Calculated properties

| compound | space group | case | lab value | functional | remark | result |
|---|---|---|---|---|---|---|
| SbAs3Se2Te4 | Pm | - | - | rev-vdW-DF2 | doubtful | extinction coefficient k at 589 nm 6.518 |
| F$_6$PaRb | #67 | - | volume = 17.73 Å³/atom (diffraction) | PET-MAD-S 1.6+D3(BJ) (machine-learned potential) | - | average volume per atom 18.3 Å³ per atom |
| Hf$_2$Ru$_9$Sc | #166 | same cell size and shape as ScHf$_2$Fe$_9$ | - | OFR2 | - | near-Fermi-level density of states (DOS, window half-width ≈ 0.4 eV) 1.051 states/eV per atom |
| Nb7Si | I4/mmm | - | - | r2SCAN | - | ΔE$_f$ -0.10 eV per atom |
| tungsten bronze K$_2$LaNb$_5$O$_{15}$ | - | (001) in-plane biaxial strain of -2.4% | - | BEEF-vdW | - | electron effective mass m* 0.71 m₀ |
| C$_8$H$_6$S$_2$ | #14 | - | - | GLLB-SC | - | calculated min. direct gap 3.873 eV |
| CdCu$_2$O$_4$Si | #40 | - | - | PBEsol | - | minimum optical phonon frequency ω$_{min}$ at the Γ point (imaginary modes negative) -32.32 cm-1 |
| As$_3$Be$_4$Cs | #123 | - | - | r2SCAN | - | ΔE$_f$ -0.36 eV per atom |
| CrF$_6$Tl | #148 | (0001) in-plane biaxial strain of -0.75% | - | PBEsol | - | maximum local spin moment 2.706 Bohr magnetons; MAE per atom (> 0 for easy axis) -0.006 meV/atom; magnetocrystalline anisotropy energy density (positive for an easy axis) -0.066 MJ/m³; orbital part of the moment on the most strongly magnetic element -0.043 Bohr magnetons; strain energy 0.474 meV/atom; average in-plane stress (tensile positive) -0.261 GPa |
| Rb3MnO4 | I-42m | - | - | PBEsol | - | calculated energy band gap 1.16 eV |
| RbCsAg2Te2 | P-3m1 | - | - | HSE06 | - | calculated energy band gap 1.34 eV |
| Ag2CuSn | Fm-3m | at 4 GPa | - | r2SCAN | - | unit-cell edge length a 6.454 Å; D$_{calc}$ 9.832 g cm⁻³; avg. NN distance r$_{NN}$ 2.795 Å; Ag-site bond length averaged over the 8 nearest neighbours 2.795 Å |
| CdNi$_6$Ta | #123 | - | - | PBEsol | - | reflectivity at 589 nm 63.35 %; extinction coefficient k at 589 nm 4.065; refractive index at a wavelength of 193 nm 1.155; extinction coefficient k at 193 nm 2.002 |
| Ag$_2$AlCuTe$_4$ | #82 | - | - | PET-MAD-S 1.6 (machine-learned potential) | without LO-TO splitting | ω$_{max}$(Γ) 294 cm-1 |
| AlCo$_8$ | #139 | FM | - | r2SCAN | - | average volume per atom 11.2 Å³ per atom |
| BaSrZr2O6 | Pmm2 | - | - | HSEsol | - | calculated min. direct gap 5.085 eV |
| AsIrNd | #109 | - | - | MS-B86bl | doubtful: it includes the strain energy of another functional's geometry | ΔE$_f$ -0.85 eV per atom |
| Hf2GeSiO8 | P-4m2 | +1.5% biaxial strain in the (001) plane, other dimensions held | - | LDA | - | hole effective mass (harmonic mean over directions) 3.402 m₀ |
| MgPb$_5$Se$_3$Te$_3$ | #156 | - | - | HSE06 | - | calculated energy band gap 0.82 eV |
| As$_3$Ga$_4$N | #8 | sheared by +1.5% between the [010] and [100] axes | - | MS0 | - | near-Fermi-level density of states (DOS, window half-width ≈ 0.2 eV) 0.034 states/eV per atom |
| PtSe$_2$Te$_2$Ti | #156 | +3% strain applied along the [1-100] axis | - | HSE06+D3(BJ) | - | calculated energy band gap 0.00 eV |
| Br$_2$PdSe$_6$ | #2 | - | a = 4.395, b = 7.605, c = 7.992 Å (X-ray diffraction, on the paper's own axes) | rev-vdW-DF2 | doubtful | unit-cell edge length a 4.326 Å |
| Ge$_5$SeSnTe$_5$ | #8 | +1.5% strain applied along the [001] axis | - | PBEsol | - | strain energy 1.157 meV/atom; uniaxial stress (tension positive) 0.966 GPa |
| OsPt$_3$Si$_4$Y$_2$ | #115 | - | - | LDA | doubtful: it includes the strain energy of another functional's geometry | ΔE$_f$ -1.09 eV per atom |